With HSE06, we obtain for a (001)-oriented film of Ni<sub>4</sub>HfAs<sub>2</sub> (thickness: approx. 8 Å, indexing: ordered cell) (remark: doubtful: this k-mesh is coarse for a metal) a workfunction of 4.7 eV.
Calculations on V<sub>3</sub>Ta<sub>3</sub>B<sub>4</sub> [P2/m] with PBEsol yield a bulk modulus B<sub>0</sub> of 269 GPa.
As measured, MoSSe (P3m1) has an optical gap of 1.78 eV (film, 1 layer, 0 K, photoluminescence of the neutral exciton). With HSE06@PBE, we obtain for a freestanding sheet of MoSSe [Pnma] (3-layer slab) a computed E<sub>g</sub> of 1.6 eV.
Calculations on GaAl<sub>2</sub>F<sub>9</sub> [P-3m1] with PBEsol yield a formation enthalpy of -3.3 eV atom⁻¹.
With HSE06@PBE, we obtain for a 2D sheet of Bi2SSeTe [No. 160] (1 layer) (remark: doubtful) an ionization energy of 6.3 eV.
Calculations on PdSeS [Pca2<sub>1</sub>] with PW91 yield a computed electronic gap between occupied and empty levels of 0.000 eV.
Calculations on a (1 0 0)-oriented Ni<sub>2</sub>GeSi surface [Pmn2<sub>1</sub>] (10.1 Å thick film) with PBEsol yield a workfunction of 4.8 eV.
Calculations on Cd2SSe [P3m1] with AM05 yield a computed lowest direct band-gap energy E<sub>dir</sub> of 0.869 eV.
Calculations on Ag with PBE (remark: doubtful: the k-mesh, or the interpolation on it, may be too coarse) yield a DOS near E<sub>F</sub> (about ±0.4 eV) of 0.315 states/eV per atom.
Experiment gives Mn (I-43m) a work function of 3.9 eV (polycrystal, preferred literature value). Calculations on a (0 0 1)-oriented Mn surface [Fm-3m] (10.5 Å thick film) with PBEsol (remark: doubtful) yield a workfunction of 4.4 eV.
With PET-OMat-S (machine-learned potential), we obtain for MnSc<sub>2</sub>S<sub>3</sub> [Immm] (remark: not the ground state) a bulk modulus B<sub>0</sub> of 105 GPa.
Measurements on TiO2 (rutile, P42/mnm) find a mean surface energy of 2.2 J/m² (calorimetry). Calculations on the (001) surface of TiO2(B) [C2/m] (12.5 Å film) with LDA (remark: doubtful: it includes the strain energy of another functional's geometry) yield a surface energy per unit area of 0.8 J m⁻².
Calculations on fluorine on the oxygen site (site 3 of 4) in Ti<sub>3</sub>HfO<sub>8</sub> [P2] (dopant: F, 12.5%) with PBEsol yield a lattice constant a of 4.673 Å, a unit-cell edge length b of 5.579 Å, a unit-cell parameter c of 5.018 Å, an average distance from the impurity site to the 3 nearest atoms of 2.147 Å and a change in cell volume per atom of 2.430 %.
Calculations on the neutral chlorine vacancy (site 1 of 3) in Cs<sub>6</sub>Cl<sub>5</sub>Br [Cmmm] (24 atoms/cell) with PBE0 (remark: doubtful) yield a total spin magnetic moment of the cell of 0.000 μB and a maximum local spin moment of 0.000 μB.
Measurements on SnZn2O4 (Fd-3m) find an ionisation energy of 7.94 eV. With MS2, we obtain for a (0 1 0)-oriented SnZn<sub>2</sub>O<sub>4</sub> surface [Pbam] (14.6 Å thick film) an ionization energy of 6.3 eV.
Calculations on GaB<sub>2</sub>As<sub>3</sub> [Cmc2<sub>1</sub>] with PBE+D4 (remark: doubtful: it includes the strain energy of another functional's geometry) yield a formation enthalpy of 0.0 eV atom⁻¹.
With PBE, we obtain for a (1 1 0)-oriented AlAg<sub>2</sub>Mg surface [Fm-3m] (4.6 Å thick film) a DOS near E<sub>F</sub> (about ±0.2 eV) of 0.297 states/eV per atom.
Calculations on bismuth on the tellurium site (site 6 of 6) in Mo<sub>2</sub>SeTe<sub>3</sub> [P3m1] (1 in every 18 substituted) with r2SCAN (remark: doubtful: it includes the strain energy of another functional's geometry) yield a ΔE<sub>sub</sub> of 1.5 eV.
With PBE0@PBE, we obtain for a (11-20)-oriented GaAlN<sub>2</sub> surface [P3m1] (7.9 Å thick film) a computed lowest direct band-gap energy E<sub>dir</sub> of 4.146 eV.
Calculations on a (11-20)-oriented ZnSiN<sub>2</sub> surface [P3m1] (7.6 Å thick film) with optB88-vdW yield an ionization energy of 5.4 eV.
Calculations on N substituting for C (next to 3 Si and 1 Sn) in GeSi3C3Sn [P3m1] (8.33% N) with r2SCAN yield a lattice constant a of 3.389 Å, a unit-cell parameter c of 11.37 Å, an average distance from the impurity site to the 4 nearest atoms of 2.109 Å and a change in cell volume per atom of 0.291 %.
With PET-OMat-S (machine-learned potential), we obtain for the neutral germanium vacancy (site 1 of 5) in Ge<sub>5</sub>SnN<sub>8</sub> [Pm] (relative to the pure elements, supercell of 28 atoms) an E<sub>form</sub> of 8.6 eV.
Calculations on the (11-20) surface of HfZr2S6 [P-3m1] (7.0 Å film) with LDA (remark: doubtful: it includes the strain energy of another functional's geometry) yield a surface energy per unit area of 0.4 J m⁻².
Calculations on Sn substituting for Mg (site 2 of 7) in BaMg14Ga [Amm2] (7.14% Sn) with r2SCAN yield a lattice constant a of 10.18 Å, a unit-cell edge length b of 6.309 Å, a unit-cell parameter c of 12.09 Å, an average distance from the impurity site to the 12 nearest atoms of 3.239 Å and a change in cell volume per atom of 0.113 %.